{"formula": "wurtzite CdS", "case": "(0001) plane strained biaxially by +1.5%", "experiment": "unstrained CdS (P63mc): volume = 25.12 Å³/atom (diffraction)", "xc": "PBE+D3(BJ)", "volume [Å³/atom]": 25.2}
{"formula": "cubic LiZnP", "sg": "F4̄3m, #216", "experiment": "a = 5.76 Å", "xc": "GGA-PBEsol", "lattice constant a [Å]": 5.684, "density [g/cm³]": 3.736, "mean distance to the nearest neighbour [Å]": 2.461, "shortest distance from Zn to its first shell of neighbours [Å]": 2.461, "longest distance from Zn to its first shell of neighbours [Å]": 2.461}
{"formula": "rock salt NaBr", "experiment": "shear modulus = 11.6 GPa, Young's modulus = 28 GPa (cubic, 293 K, polycrystal average from single-crystal data), C11 = 40 GPa (cubic, single crystal, 298 K), C12 = 10.01 GPa (cubic, single crystal, 300 K), C44 = 9.7 GPa (rock-salt, single crystal, 293 K)", "xc": "LDA", "shear modulus (Hill average) [GPa]": 14.29, "Young's modulus (Hill average) [GPa]": 36.44, "elastic constant C11 [GPa]": 59.04, "elastic constant C12 [GPa]": 11.05, "elastic constant C44 [GPa]": 9.96, "highest zone-centre vibration of the computed cell [cm⁻¹]": 166.5}
{"formula": "tetragonal Al₃PAs₂", "sg": "I4̄m2, #119", "xc": "LDA", "volume [Å³/atom]": 21.6}
{"formula": "trigonal ScYGaN₃", "sg": "P3m1, #156", "case": "same cell size and shape as ScInGaN₃", "xc": "HSE", "calculated smallest direct gap [eV]": 2.832}
{"formula": "tetragonal SnGeO₄", "sg": "I4₁md, #109", "xc": "GGA-PBEsol", "shear modulus (Hill average) [GPa]": 94.72, "Young's modulus (Hill average) [GPa]": 245.4, "highest zone-centre vibration of the computed cell [cm⁻¹]": 797.4, "energy of mixing from SnO2 and GeO2 in the P42/mnm structure [meV/atom]": 44.91, "Poisson's ratio (Hill average)": 0.296, "longitudinal speed of sound in a polycrystal [km/s]": 7.077}
{"formula": "hexagonal La2O3", "sg": "P-3m1", "case": "at 8 GPa", "experiment": "La2O3 (Ia-3) at ambient pressure: volume = 18.62 Å³/atom (diffraction)", "xc": "vdW-DF-cx", "volume [Å³/atom]": 15.2}
{"formula": "rhombohedral RbYS₂", "sg": "R3̄m, #166", "xc": "GGA-PBEsol", "elastic constant C33 [GPa]": 83.49, "elastic constant C44 [GPa]": 28.24, "Poisson's ratio (Hill average)": 0.244, "longitudinal speed of sound in a polycrystal [km/s]": 4.762, "transverse speed of sound in a polycrystal [km/s]": 2.772, "elastic Debye temperature [K]": 307.4}
{"formula": "rock-salt CaSe", "sg": "Fm-3m", "case": "at 2 GPa", "experiment": "CaSe (Fm-3m) at ambient pressure: highest zone-centre phonon = 168 cm⁻¹ (single crystal, infrared reflection)", "xc": "GGA-PBEsol", "remark": "without LO-TO splitting", "highest zone-center phonon frequency [cm-1]": 196}
{"formula": "CdGeN2", "sg": "R-3m", "xc": "GGA-PBEsol", "elastic constant C13 [GPa]": 98.75, "elastic constant C33 [GPa]": 359.8, "elastic constant C44 [GPa]": 46.41, "Poisson's ratio (Hill average)": 0.309, "longitudinal speed of sound in a polycrystal [km/s]": 6.089, "transverse speed of sound in a polycrystal [km/s]": 3.201}
{"formula": "tetragonal Sr₂SO", "sg": "P4/mmm, #123", "xc": "GGA-PBEsol", "density [g/cm³]": 4.157, "mean distance to the nearest neighbour [Å]": 2.813, "mean distance from O to its 6 nearest neighbours [Å]": 2.815, "mean distance from S to its 6 nearest neighbours [Å]": 2.815}
{"formula": "trigonal WGeC₂", "sg": "P3m1, #156", "xc": "PET-OMAD-S (machine-learned potential)", "remark": "without LO-TO splitting", "highest zone-center phonon frequency [cm-1]": 675}